Calculated properties

tetragonal CsLaNb2O7 (space group P4/mmm)
functional: r²SCAN+rVV10
incompressibility: 88 GPa

Pr2Pd3Ge5 (space group Ibam), (101) surface
functional: r²SCAN
work function Φ: 4.01 eV

Y4AgZn3 (space group R-3m)
functional: r²SCAN+rVV10
middle principal plasma frequency normalised by the highest: 1
solar-weighted absorptance of a planar surface: 47 %
T_vis (daylight, 10 nm thick film): 32 %
Q_LSP (−ε′/ε″) at 633 nm: 0.00
reflectivity at 633 nm: 48 %
633 nm reflectivity contrast between light polarizations: 2 points

orthorhombic VCrB2 (space group Amm2)
functional: r²SCAN
D_calc: 6.03 g cm⁻³
formation energy ΔEcp relative to the most competing phases: 1 meV/atom
cohesive energy of the solid: 5.80 eV/atom
Fermi-level density of states: 0.55 per eV per atom

HfTa3C2 (space group P3m1)
functional: r²SCAN
net spin moment: 0.00 μB/atom

half-Heusler ScNiBi (space group F-43m)
functional: r²SCAN+rVV10
formation energy from the elements: -0.71 eV/atom

monoclinic Ni3(PO4)(P2O7) (space group P2_1/c)
functional: r²SCAN
D_calc: 3.83 g cm⁻³
formation energy ΔEcp relative to the most competing phases: 43 meV/atom
cohesive energy of the solid: 5.15 eV/atom

tetragonal Ba2IrO4 (space group I4/mmm)
functional: r²SCAN
remark: the magnetic order is undecided
max. atomic moment: 0.40 Bohr magnetons
net magnetization: 0.09 T
magnitude of the spin polarisation of the Fermi-level density of states: 33 %
E(lowest non-FM order) − E(FM): 0.0 meV per magnetic atom
experiment: ordered moment 0.34 μB (for Ir, muon spin rotation)

CuCd2AlS4 (space group Cm)
functional: r²SCAN
remark: with a line 97% as strong at 410 cm⁻¹
wavenumber of the strongest IR band: 344 cm-1

cubic BaSnO3, temperature: 300, mass of: Ba, mass: 40.0
functional: Boltzmann equation in r²SCAN, with Ba's mass set to 40
κl,avg (300 K, BTE, r2SCAN, mass of one element modified): 11.26 W/m·K
largest principal value of the r2SCAN BTE lattice thermal conductivity tensor at 300 K with the mass of one element artificially altered: 11.26 W/m·K
minimum over directions of the lattice thermal conductivity κl at 300 K from r2SCAN Boltzmann transport with mass substitution on one element: 11.26 W/m·K
ratio of maximum to minimum directional lattice thermal conductivity at 300 K from the Boltzmann transport equation with r2SCAN and an altered atomic mass for one element: 1.00
isotopically pure average lattice thermal conductivity at 300 K (r2SCAN, BTE, one element's mass changed): 11.45 W/m·K
mean fractional linewidth ⟨Γ/ω⟩ at T = 300 K from the phonon BTE (r2SCAN, one element assigned a different mass): 1.86 %

orthorhombic Zr3GaC (space group Cmcm), (001) surface plane
functional: r²SCAN
γ_surf: 2.04 J/m^2

Nb2Se (space group C2/m)
functional: r²SCAN+rVV10
formation energy from the elements: -0.64 eV/atom

tetragonal ZnBeO2 (space group I-42d)
functional: DD-RSH-CAM with spin-orbit coupling
theoretical DD-RSH-CAM Eg(min. direct) − Eg(fundamental): 0.00 eV

cubic NaZr3N4 (space group Pm-3m)
functional: r²SCAN
D_calc: 6.17 g cm⁻³
formation energy ΔEcp relative to the most competing phases: 113 meV/atom
cohesive energy of the solid: 6.24 eV/atom
Fermi-level density of states: 0.13 per eV per atom

tetragonal TiW7 (space group P4/mmm), (312) surface plane
functional: r²SCAN
γ_surf: 3.66 J/m^2

cubic In4SnS4 (space group Pa-3)
functional: r²SCAN
formation energy from the elements: -0.66 eV/atom

tetragonal SiSe2 (space group P4_2/nmc), temperature: 300, carriers: holes, doping: 19
functional: AMSET in r²SCAN with spin-orbit coupling
μp at 300 K from AMSET: 39 cm²/(V s)
AMSET thermopower at 300 K for 10¹⁹ cm⁻³ hole doping: 466 μV/K
(S²σ)_max for hole doping (AMSET, T = 300 K): 41.1 μW/(cm K²)

orthorhombic Al2Se2S (space group Imm2)
functional: AMSET (on r²SCAN's bands)
electron mobility (μe) in the PD: 86.3 cm²/(V s)
photodiode hole mobility μh: 13.3 cm²/(V s)

AlSiP (space group R3m)
functional: PBEsol, with the gap widened to HSE06's
optical dielectric constant ε∞ with the gap opened to match HSE06: 9.2
static permittivity εs (HSE06-corrected band gap): 10.7

orthorhombic MgMoTeO6 (space group P2_12_12)
functional: r²SCAN+rVV10
formation energy from the elements: -2.07 eV/atom

orthorhombic CrRuP (space group Pnma)
functional: r²SCAN
incompressibility: 189 GPa

Ti2InC MAX phase
functional: r²SCAN
ωln: 31.0 meV
λ⟨ω²⟩ (r2SCAN): 220 meV²

orthorhombic Ag2CdSiSe4 (space group Pmn2_1)
functional: HSE06+D3
theoretical bandgap energy: 1.58 eV

trigonal LaCuTe2 (space group P3m1)
functional: r²SCAN
elastic shear modulus: 24 GPa
Young's modulus (Y): 61 GPa